- La2CoAlO6 [R-3]: PBEsol+U calculated smallest valence-to-conduction band gap at the same k-point 2.183 eV
- CoCuIn [I4mm], at 12 GPa: HSE06 calculated bandgap 0.00 eV
- monoclinic ordered Bi2S0.5Se2.5 [No. 12]: LDA (remark: doubtful: the gap is so narrow that the bands may be crossed or inverted) calculated smallest valence-to-conduction band gap at the same k-point 0.190 eV
- tetragonal Pb2KCuS2F2 [No. 115], on the lattice of Pb2AgCuS2F2: PBEsol calculated smallest valence-to-conduction band gap at the same k-point 1.709 eV
- hexagonal GaSeF [No. 186]: HSE06 calculated bandgap 1.37 eV
- Zr2CrAu [P4/mmm]: RPA@r2SCAN formation energy per atom -0.20 eV per atom
- ZnCd3STe3 [P3m1]: HSE06 crystal density 5.415 g/cm³, mean NN distance 2.689 Å, a 4.441 Å, unit-cell edge length c 14.68 Å, Zn-site bond length averaged over the 4 nearest neighbours 2.628 Å
- monoclinic V7Mo2 [No. 12], at 4 GPa: r2SCAN V/N 13.5 A^3/atom
- orthorhombic LuAlC [No. 63]: PBEsol V/N 15.0 A^3/atom
- MnRh [Pm-3m]: WC (remark: doubtful: it includes the strain energy of another functional's geometry) formation energy per atom -0.07 eV per atom
- cubic LuCu5: LDA+SOC formation energy per atom -0.19 eV per atom; vs lab value: formation enthalpy -113 kJ/mol (give or take 0.02, by direct synthesis calorimetry)
- Eu2O2S [P-3m1]: LDA (VWN) average DOS within approximately ±0.2 eV of the Fermi level 1.920 states/eV per atom, spin polarisation of the electronic states near the Fermi level 100 %, largest on-site spin moment 6.139 μ_B
- tetragonal LaLuAl2O6 [No. 123], at 6 GPa: HSE06 m_e* 0.45 m0
- monoclinic Rb4BeAsP [No. 8]: PET-MAD-S 1.6 (machine-learned potential) polycrystalline transverse sound velocity 1.446 km s⁻¹, Debye temperature derived from elastic moduli 144.9 K
- Ti5NbIr6 [Immm]: r2SCAN+rVV10 average DOS within approximately ±0.4 eV of the Fermi level 0.570 states/eV per atom
- trigonal Sn2ZrS3Te3 [No. 156], +1.6% uniaxial strain along [11-20], other dimensions held: r2SCAN+rVV10 average DOS within approximately ±0.2 eV of the Fermi level 0.191 states/eV per atom, E(ε) − E(0) 1.867 meV per atom, longitudinal stress in uniaxial tension (+) or compression (−) 1.400 GPa